DFT results

Crystal & Symmetry & Theory & Theoretical band gap [eV] & measured \\
\hline
gallium indium arsenide GaIn3As4 & #10 & HSE & 0.0 & GaIn3As4 (alloy, F-43m): band gap = 0.57 eV (13 K, photoluminescence) \\